Crystal  Space group  Method  Result  observed
Ti3Mn2Ga3  P-62m  r²SCAN  resistivity–mean free path product along the worst axis 35.5 ×10⁻¹⁶ Ω m²; current spin polarization 58 %  -
CaIrGe2  Cmcm  r²SCAN  Im ε_inter at ħω = 3 eV 7.8; Im ε_inter at ħω = 5 eV 6.3  -
Ni14GaSi  P4/mmm  r²SCAN  3d orbital population per Ni atom (occupied states) 8.8; occupied Ni 3d band center relative to the Fermi level -2.30 eV; 4s orbital population per Ga atom (occupied states) 1.3; occupied Ga 4s band center relative to the Fermi level -7.89 eV; 4p orbital population per Ga atom (occupied states) 2.6; occupied Ga 4p band center relative to the Fermi level -4.58 eV  -
LiAgV2O4F4  P2/c  r²SCAN  electron density-of-states effective mass 23 m_0; effective density of states for electrons at T = 300 K 2.8e+21 cm⁻³; CB1–CB2 separation 0.00 eV; hole effective mass 22 m_0; m*_DOS,h 21 m_0; NV (300 K) 2.5e+21 cm⁻³  -
Ti3Mo3B4  Amm2  r²SCAN  spectral reflectance R(λ) at 450 nm 51 %; spectral reflectance R(λ) at 550 nm 55 %; spectral reflectance R(λ) at 633 nm 55 %; spectral reflectance R(λ) at 650 nm 55 %  -
BaRu2Sn2B  P4/mmm  r²SCAN  mean Ba Bader volume 25.9 Å3; mean Ru Bader volume 18.5 Å3; mean Sn Bader volume 24.8 Å3; mean B Bader volume 10.4 Å3  -
MnInO3  P-1  r2SCAN+U  electron density-of-states effective mass 7.3 m_0; effective density of states for electrons at T = 300 K 5e+20 cm⁻³; spacing of the two lowest conduction bands in the spin channel of the CBM 1.64 eV; hole effective mass 3.0 m_0; m*_DOS,h 3.3 m_0; NV (300 K) 1.5e+20 cm⁻³  -
KS2AtO8  C2/m  r²SCAN  NN S–O separation 1.44 angstrom; NN At–O separation 2.22 angstrom; NN K–O separation 2.69 angstrom  -
Rb3Cr(O2)4  I-42m  r²SCAN  shear modulus of elasticity 16.8 GPa; elastic modulus (E) 43.5 GPa; Poisson ratio 0.30; crystal density 3.82 g/cc; bulk modulus (K) 35.4 GPa; universal anisotropic index 0.63  -
La2RhSi3  P6/mmm  r²SCAN  ΔEf -0.99 eV/atom  -
La2ScAg3  P4/mmm  r²SCAN  Bader partial charge averaged over La sites 1.23 e; Bader partial charge averaged over Sc sites 1.54 e; Bader partial charge averaged over Ag sites -1.33 e  -
Ca3PdAg2  Cmmm  r²SCAN  free-carrier plasma energy without interband screening 5.58 eV; smallest eigenvalue of the unscreened plasma frequency tensor 5.50 eV; lowest plasmon frequency 10.36 eV; −ε1/ε2 at 633 nm 1.7; solar absorptivity of the opaque material 29 %; visible transmittance T_vis at a film thickness of 10 nm 52 %  -
KZn2(BO3)Cl2  R32  HSE  theoretical band gap 5.59 eV  optical gap = 6.42 eV (UV absorption edge)
UNiGa  P-62m  r²SCAN  mean imaginary dielectric constant ε₂ due to interband transitions at wavelengths of 800 to 2500 nm 41  -
C6H11NO4  C2  r2SCAN+rVV10  2p orbital population per C atom (occupied states) 2.6; occupied C 2p band center relative to the valence band maximum -4.81 eV; 1s orbital population per H atom (occupied states) 0.6; occupied H 1s band center relative to the valence band maximum -5.20 eV; 2p orbital population per O atom (occupied states) 4.6; occupied O 2p band center relative to the valence band maximum -2.92 eV  -
C9H18CoN3OS2  P-1  r2SCAN with spin–orbit coupling  SOC-induced valence-band spin splitting 0.00 meV; linear spin-splitting coefficient for holes 0.00 eV Å; conduction-band spin splitting Δc 0.00 meV; spin-splitting coefficient αCB 0.00 eV Å  -